Calculations on a (11-20)-oriented Ti2SnN surface [P6_3/mmc] (4.7 Å film) with r²SCAN+SOC yield a work function of 3.4 eV.

Calculations on a (100)-oriented SrRu2SiP surface [I4mm] (4.1 Å film) with optB86b-vdW yield an electronic DOS in a window of about ±0.2 eV centered on the Fermi energy of 0.717 states/eV per atom.

Calculations on a (10-11)-oriented Pt6Zn8Al surface [R-3] (11.7 Å film) with hybrid DFT (HSE06) yield a work function of 4.5 eV.

With rVV10, we obtain for Y3RhAg2Ga3 [P-62m] an electronic DOS in a window of about ±0.4 eV centered on the Fermi energy of 0.776 states/eV per atom.

Calculations on V_Ti^{0} (site 4 of 4) in Ti7CN6 [C2/m] (42-atom cell, from the pure elements) with r²SCAN+rVV10 yield a formation enthalpy of 3.3 eV.

Calculations on NbW [P4/nmm] with MS0 yield an electronic DOS in a window of about ±0.4 eV centered on the Fermi energy of 0.638 states/eV per atom.

Calculations on GeSc2Te4 [R3m] with rev-vdW-DF2 yield a formation energy of -0.9 eV atom⁻¹.

With r²SCAN+D3(BJ), we obtain for a neutral Pt interstitial in ZrPtSe4 [C2/m] (36-atom cell, from the pure elements) a formation enthalpy of 0.8 eV.

Calculations on Ta3Mo4 [R-3m] with DFT (PBEsol) yield a formation energy of -0.2 eV atom⁻¹.

Calculations on a (100)-oriented U2TlSe6 surface [Immm] (7.8 Å film) with DFT (PBEsol) yield a work function of 3.8 eV.

With DFT (PBEsol), we obtain for a (100)-oriented Rh8In surface [I4/mmm] (8.1 Å film) a surface energy of 2.6 J/m2.

Calculations on SnBiSe3 [R-3] with r²SCAN0 yield a calculated bandgap of 1.3 eV.

With DFT (r2SCAN), we obtain for Li_Pb in PbTi3O7 [P2_1/m] (1 in 4) a lattice parameter along the a axis of 6.618 Å, a b of 3.769 Å, a lattice parameter c of 10.75 Å, a mean distance between the dopant and its 5 nearest neighbours of 2.199 Å and a change in average atomic volume of -0.574 %.

Calculations on a (110)-oriented Ba5AgZn4 surface [P4/mmm] (11.3 Å film) with DFT-LDA yield an electronic DOS in a window of about ±0.2 eV centered on the Fermi energy of 0.835 states/eV per atom.

Calculations on Sn substituting for Ti in TiCr2 [Fd-3m] (1 in 8) with DFT-LDA (remark: doubtful: it includes the strain energy of another functional's geometry) yield a substitution energy E_sub of 0.7 eV.

Calculations on Sr_Ca (3-fold site) in Ca5Au2 [P-1] (1 in 20) with r²SCAN+SOC (remark: doubtful: it includes the strain energy of another functional's geometry) yield a substitution energy E_sub of 0.2 eV.

With DFT (r2SCAN), we obtain for Pd9Ag2Sn [P4/mmm] a lattice parameter along the a axis of 4.010 Å and a lattice parameter c of 11.66 Å.

With PET-OMAD-S (machine-learned potential), we obtain for Ru5GeSi4 [P4/mmm] a V/N of 13 A^3/atom.

With hybrid DFT (HSE06), we obtain for the (010) surface of Y2IrGe [P21/m] (8.2 Å film) a work function of 3.6 eV.

With DFT (r2SCAN), we obtain for ilmenite CdSnO3 a C44 of 35.64 GPa, a VRH Poisson's ratio of 0.352, a longitudinal sound velocity vl (polycrystalline) of 5.567 km/s, a speed of sound (shear waves, polycrystal) of 2.658 km/s and a Debye temperature from elastic wave velocities of 377.5 K. Experiment gives CdSnO3 (perovskite structure, Pnma) a longitudinal speed of sound of 6.33 km/s (polycrystal) and a transverse speed of sound of 3.38 km/s (polycrystal).

With hybrid DFT (HSE06), we obtain for Ti_Sn in Sr2SnO4 [Cmce] (1 in 4) a lattice parameter along the a axis of 5.659 Å, a b of 12.51 Å, a lattice parameter c of 5.726 Å, a mean distance between the dopant and its 6 nearest neighbours of 1.965 Å and a change in average atomic volume of -2.256 %.

With DFT (PBEsol), we obtain for the (110) surface of NbMo8 [I4/mmm] (13.3 Å film) a work function of 4.6 eV.

Calculations on a neutral Pt vacancy in Hf3PtSe8 [P-3m1] (48-atom cell, from the pure elements) with r²SCAN+D3(BJ)+SOC (remark: doubtful: it includes the strain energy of another functional's geometry) yield a formation enthalpy of 4.2 eV.

Calculations on a (100)-oriented BeAg2SnTe4 surface [I-42m] (12.1 Å film) with DFT (PBEsol) yield an ionisation energy of 4.9 eV.

Calculations on V_La^{0} in LaZrGe [I4/mmm] (30-atom cell) with DFT (PBEsol) yield an electronic DOS in a window of about ±0.4 eV centered on the Fermi energy of 1.113 states/eV per atom.

With hybrid DFT (HSE06), we obtain for a (010)-oriented Ba2IrO3 surface [Immm] (6.0 Å film) (remark: doubtful: it includes the strain energy of another functional's geometry) a surface energy of 1.2 J/m2.

Calculations on a neutral Zn vacancy in K2ZnTe2 [C2/c] (30-atom cell) with r²SCANh yield a calculated max. energy gap near EF of 2.352 eV, a calculated HOMO-LUMO energy gap ΔEHL of 0.000 eV, a net magnetic moment of the simulation cell (spin only) of 2 μ_B and a largest local magnetic moment (spin contribution) of 0.321 μ_B. When undoped K2ZnTe2 (Ibam) is measured, the band gap is 3.0 eV (powder, optical).

Calculations on Ge substituting for Sn in LaAg2Sn [P63/mmc] (1 in 8) with hybrid DFT (HSE06) yield a substitution energy E_sub of 0.6 eV.

With HSEsol, we obtain for the (100) surface of YIrZn [Cmcm] (4.1 Å film) (remark: doubtful) a work function of 3.3 eV.

Calculations on Ti2WCo [Cmmm] with PET-OMat-S (machine-learned potential) yield a shear modulus (VRH average) of 60.75 GPa, a Hill Young's modulus EH of 163.4 GPa, a VRH Poisson's ratio of 0.345, a longitudinal sound velocity vl (polycrystalline) of 5.169 km/s, a speed of sound (shear waves, polycrystal) of 2.516 km/s and a Debye temperature from elastic wave velocities of 344.0 K.

Calculations on a (0001)-oriented Fe3Si surface [P6_3/mmc] (8.1 Å film) with v2-sregTM yield a magnetization M of 1.6 Bohr magnetons per atom.

With DFT (r2SCAN), we obtain for Ti5Re3 [Pmm2] an electronic DOS in a window of about ±0.4 eV centered on the Fermi energy of 1.120 states/eV per atom, a shear modulus (VRH average) of 81.78 GPa, a Hill Young's modulus EH of 213.4 GPa, a VRH Poisson's ratio of 0.305, a longitudinal sound velocity vl (polycrystalline) of 5.254 km/s and a speed of sound (shear waves, polycrystal) of 2.785 km/s.